Calculated properties

In the lab, HfN (Fm-3m) shows a density of 13.8 g/cm³. In the lab, HfN (NaCl type, Fm-3m) shows a cohesive energy of 8.03 eV per atom. Within r2SCAN, HfN [P63/mmc] is found to have a mass density of 13.76 g/cm³, a cohesive energy E_c of 7.44 eV atom⁻¹ and a density of states at the Fermi level of 0.222 per eV per atom. Within r2SCAN+rVV10, BiInO2(OH)2 [Cm, no. 8] is found to have a mass density of 6.45 g/cm³, an energy above the lowest-energy combination of other phases of 111 meV per atom and a cohesive energy E_c of 3.99 eV atom⁻¹. CsScTe2 [P6_3/mmc, no. 194] (elements: metals) was studied in r2SCAN+rVV10, where its minimum site-exchange energy of two unlike atoms equals 4.12 eV. BiNi2O6 [P-31m, no. 162] was studied in r2SCANh, where its mass density equals 7.50 g/cm³ and its energy above the lowest-energy combination of other phases equals 118 meV per atom. Cu3Cd2Zn2Al3Te8Se2 [C2] was studied in r2SCAN, where its cell volume per atom equals 27.9 Å³ per atom. The (111) surface of Mo2C [Pbcn] was studied in r2SCAN, where its surface energy per unit area equals 2.73 J/m^2. Within r2SCAN+rVV10, Ca3MgTe4 [I4/mmm, no. 139] is found to have a cell volume per atom of 30.6 Å³ per atom. K2WO4 [C2/m, no. 12] was studied in r2SCAN, where its Fröhlich polaron coupling constant α_e of conduction-band electrons equals 4.46, its electron Fröhlich polaron binding energy E_pol equals 137.4 meV, its m_p* (large electron polaron) equals 1.857 m_0, its Fröhlich coupling constant for holes equals 10.63, its high-frequency dielectric constant ε_∞ used in the polaron model equals 2.53 and its static relative permittivity ε_s entering the polaron model equals 7.0. Within r2SCAN, K2PdAs2S5 [Cmcm, no. 63] is found to have a ΔH_f of -0.64 eV atom⁻¹. Hf2ZrC3 [P-3m1, no. 164] was studied in r2SCAN, where its mass density equals 10.56 g/cm³, its energy above the lowest-energy combination of other phases equals 3 meV per atom, its cohesive energy E_c equals 7.93 eV atom⁻¹ and its density of states at the Fermi level equals 0.12 per eV per atom. Within r2SCAN+U, the (100) surface of NiTa2O6 [P42/mnm] is found to have a surface energy per unit area of 1.34 J/m^2. In the lab, SiO2 (P3121) shows a formation enthalpy of -910.9 kJ/mol (298 K, Kubaschewski thermochemical tables). Within r2SCAN, seifertite (SiO2) [Pbcn] is found to have a ΔH_f of -2.81 eV atom⁻¹. Within r2SCAN, a (071) slab of GeSClF [Pna2_1, no. 33] is found to have a surface energy per unit area of 0.02 J/m^2. Cu2WS4 [P-42m] was studied in r2SCAN, where its cell volume per atom equals 22.8 Å³ per atom. Na2InGaGe4N8 [P-4, no. 81] was studied in G0W0@r2SCAN, where its calculated E_g^G₀W₀ equals 2.97 eV. Within HSE06 with spin-orbit coupling where it matters, over all directions, Ca7MgMn15BeP16 [P1] (carriers: electrons) (remark: without spin-orbit coupling) is found to have a m_e* of 0.75 m_0. Within r2SCAN, a neutral O vacancy in Li3AlHfO5 [Cm] is found to have a change in net spin moment caused by a single vacancy of 0.00 μB. Within r2SCAN, CsCu6O8 [P4/m, no. 83] is found to have a mass density of 5.29 g/cm³, an energy above the lowest-energy combination of other phases of 45 meV per atom, a cohesive energy E_c of 3.90 eV atom⁻¹ and a density of states at the Fermi level of 0.26 per eV per atom. CaPt3Ti4O12 [Im-3, no. 204] was studied in HSE06, where its cell volume per atom equals 10.5 Å³ per atom. Within r2SCAN, KSbO3-type Bi3Ru3O11 is found to have a ΔH_f of -1.24 eV atom⁻¹. Within r2SCAN+rVV10, Bi2HgO4 [P2_1/c, no. 14] is found to have an incompressibility of 42 GPa. When BN (hexagonal, P63/mmc) is measured, the Young's modulus is 35 GPa (ceramic, hot-pressed, perpendicular direction). When BN (zincblende, F-43m) is measured, the shear modulus is 399 GPa (single crystal, Brillouin scattering). 6H-BN [P63mc] was studied in r2SCAN+rVV10, where its modulus of rigidity (G) equals 405 GPa and its elastic modulus equals 906 GPa. Within r2SCAN+rVV10, (H3O)3(N2O5)(NO3)3 [P1, no. 1] is found to have a self-trapping energy of the hole polaron of 1.60 eV and a depth of the in-gap state of the self-trapped hole of 3.36 eV. Within a hybrid's calculation of manganese's light (HSE06 ΔSCF on r2SCAN+U's structure, scaled to measurement), rosiaite-type CaSb2O6 is found to have an E_em(Mn²⁺) of 2.5 eV. Within r2SCAN, a (210) slab of B20 RuSi is found to have a surface energy per unit area of 2.45 J/m^2. LiSr2TaN3F [Pbca, no. 61] was studied in r2SCAN, where its magnetic moment per atom equals 0.00 μB/atom. Within r2SCAN, Ir5Cd2SiB2 [P4/mbm, no. 127] is found to have an incompressibility of 261 GPa. Within HSE06, Cu2MgSiSe3S [Cm, no. 8] is found to have a calculated E_g (direct) of 2.22 eV. Within r2SCAN+rVV10, Cs2ZnTe2 [Ibam, no. 72] is found to have a cell volume per atom of 41.9 Å³ per atom. Within r2SCAN, a (11-20) slab of IrPd8Au3Sb12 [P-31m, no. 162] is found to have a surface energy per unit area of 0.63 J/m^2. LiSr6La2V3O16 [Cm] was studied in r2SCAN+U, where its ΔH_f equals -3.10 eV atom⁻¹. A (010) slab of Mo3Ge2Si4 [Immm, no. 71] was studied in r2SCAN, where its work function equals 4.69 eV.